{"formula": "LuYSrH8", "sg": "Pmm2", "case": "SL with (m, n) = (2, 2)", "xc": "r2SCAN", "density [g/cm³]": 3.822, "mean distance to the nearest neighbour [Å]": 2.209, "lattice constant a [Å]": 5.183, "lattice constant b [Å]": 5.814, "lattice constant c [Å]": 10.37, "mean distance from Y to its 8 nearest neighbours [Å]": 2.222}
{"formula": "SnHg2GeP4", "sg": "I-4", "xc": "r2SCAN", "lattice constant a [Å]": 5.819, "lattice constant c [Å]": 11.29, "density [g/cm³]": 6.224, "mean distance to the nearest neighbour [Å]": 2.421, "mean distance from P to its 4 nearest neighbours [Å]": 2.498}
{"formula": "CaSrGe2O6", "sg": "Pmma", "case": "SL with (m, n) = (2, 2)", "xc": "HISS", "computed band gap [eV]": 3.7}
{"formula": "Ga2ZnIr4Fe", "sg": "P4/mmm", "xc": "r2SCAN", "elastic constant C13 [GPa]": 192.2, "elastic constant C33 [GPa]": 366.3, "elastic constant C44 [GPa]": 127.1, "largest spin moment on one atom [μB]": 3.428, "orbital moment of the most magnetic element [μB]": 0.068, "Poisson's ratio (Hill average)": 0.311}
{"formula": "CdPbP2", "sg": "I-42d", "xc": "r2SCAN", "computed band gap [eV]": 0.0}
{"formula": "Ga2Cu2ZrHf", "sg": "P-6m2", "case": "SL with (m, n) = (2, 2)", "xc": "MACE-MPA-0 (machine-learned potential)", "bulk modulus [GPa]": 114}
{"formula": "Cu3FeSe4", "sg": "P-43m", "xc": "HSE06", "net magnetic moment [μB per atom]": 0.4}
{"formula": "Al3Ga3N3P2As", "sg": "P1", "case": "2 + 2 superlattice", "xc": "r2SCAN", "formation energy [eV per atom]": -0.6}
{"formula": "MoO3", "sg": "P63", "xc": "r2SCAN", "volume [Å³ per atom]": 12, "lab value": "MoO3 (Pnma): volume 12.68 Å³/atom (diffraction)"}
{"formula": "cubic Laves phase Al2Gd", "xc": "PBEsol+SOC", "net magnetic moment [μB per atom]": 2.4, "lab value": "saturation moment per atom 2.37 μB (printed per Gd atom)"}
{"formula": "Cd3Mg3Se2Te4", "sg": "Cm", "xc": "HLE16", "mean electron effective mass [electron masses]": 0.22}
{"formula": "Au3Pd3Mo2", "sg": "Pmmm", "case": "SL with (m, n) = (1, 1)", "xc": "EAM (force field)", "shear modulus (Hill average) [GPa]": 31.96, "Young's modulus (Hill average) [GPa]": 89.67, "Poisson's ratio (Hill average)": 0.403, "longitudinal speed of sound in a polycrystal [km/s]": 3.754, "transverse speed of sound in a polycrystal [km/s]": 1.513, "elastic Debye temperature [K]": 200.8}
{"formula": "ζ-Nb4C3", "xc": "PBEsol", "volume [Å³ per atom]": 12}
{"formula": "LuOBr", "case": "2D sheet", "xc": "SevenNet-l3i5+D3(BJ) (machine-learned potential)", "formation energy [eV per atom]": -3.1}
{"formula": "CoLaSi3", "sg": "I4mm", "xc": "WC", "computed band gap [eV]": 0.0}
{"formula": "Ta2MoWN2", "sg": "P21/m", "case": "2 + 2 superlattice", "xc": "PET-OMat-S (machine-learned potential)", "volume [Å³ per atom]": 13}
{"formula": "Sn2Ca3Sr3O", "sg": "P3m1", "case": "SL with (m, n) = (1, 1)", "xc": "PBEsol", "bulk modulus [GPa]": 35}
{"formula": "Bi2Se2ICl", "sg": "P3m1", "case": "SL with (m, n) = (2, 2)", "xc": "rev-vdW-DF2", "shear modulus (Hill average) [GPa]": 12.20, "Young's modulus (Hill average) [GPa]": 31.03, "Poisson's ratio (Hill average)": 0.272}
{"formula": "Mo2NbZrSiGe", "sg": "Pm", "case": "SL with (m, n) = (1, 1)", "xc": "r2SCAN", "density of states within about 0.4 eV of the Fermi level [states/eV per atom]": 0.572}
{"formula": "Mg2Zn2Cd2S4TeSe", "sg": "Cm", "case": "1 + 1 superlattice", "xc": "WC", "remark": "doubtful: it includes the strain energy of another functional's geometry", "formation energy [eV per atom]": -0.9}
{"formula": "Ni2MnHfLu", "sg": "Pmmn", "case": "SL with (m, n) = (2, 2)", "xc": "r2SCAN", "formation energy [eV per atom]": -0.4}
{"formula": "RhRuMoW", "sg": "P4mm", "case": "SL with (m, n) = (3, 3)", "xc": "r2SCAN", "density of states within about 0.4 eV of the Fermi level [states/eV per atom]": 0.752}
{"formula": "MoWCr10", "sg": "Pmma", "case": "2 + 2 superlattice", "xc": "r2SCAN", "mean distance from W to its 8 nearest neighbours [Å]": 2.539}
{"formula": "SrCaO2", "sg": "R-3m", "case": "2 + 2 superlattice", "xc": "PBEsol", "hole mass (harmonic mean over directions) [m_e]": 0.965, "shear modulus (Hill average) [GPa]": 66.93, "Young's modulus (Hill average) [GPa]": 165.0, "Poisson's ratio (Hill average)": 0.233, "longitudinal speed of sound in a polycrystal [km/s]": 6.645, "transverse speed of sound in a polycrystal [km/s]": 3.921}